Simulation summary

LuBiO3 (No. 148), 4 GPa by TASK -> calculated band gap 3.71 eV
KBC (No. 194) by r2SCAN meta-GGA -> calculated band gap 0.33 eV
SrCaSSe (No. 160) by HSE06 hybrid DFT -> calculated band gap 3.15 eV
Nb4Co4Ga2BiSb (I-4) by DFT-LDA -> calculated band gap 0.81 eV
La2PdIrGa4 (No. 38) by optB88-vdW -> calculated band gap 0.00 eV
BaCdH2O2F2 (No. 6) by HSE06 hybrid DFT -> calculated band gap 4.94 eV
C (Fd-3m), -1.2% biaxial strain in the (110) plane by GGA-PBEsol -> calculated band gap 3.88 eV; vs measured: unstrained C (diamond, Fd-3m): band gap = 5.5 eV (bulk)
C2INO (No. 2), 8 GPa by mBJ -> calculated band gap 1.50 eV
TiSnPtS6 (R3), at 8 GPa by DFT-LDA -> calculated band gap 0.00 eV
In3Ga3Sb2As3P (No. 8) by HSE06 hybrid DFT -> calculated band gap 0.38 eV
Cu3Au-type Ni3In, uniaxially strained by -1% along [110] by r2SCAN meta-GGA -> calculated band gap 0.00 eV; vs measured: unstrained Ni3In (P63/mmc): band gap = 0 eV (a metal, no gap)
Bi3AsSe3Te3 (No. 160), using the Bi3SbSe3Te3 cell parameters by rVV10 -> calculated band gap 0.19 eV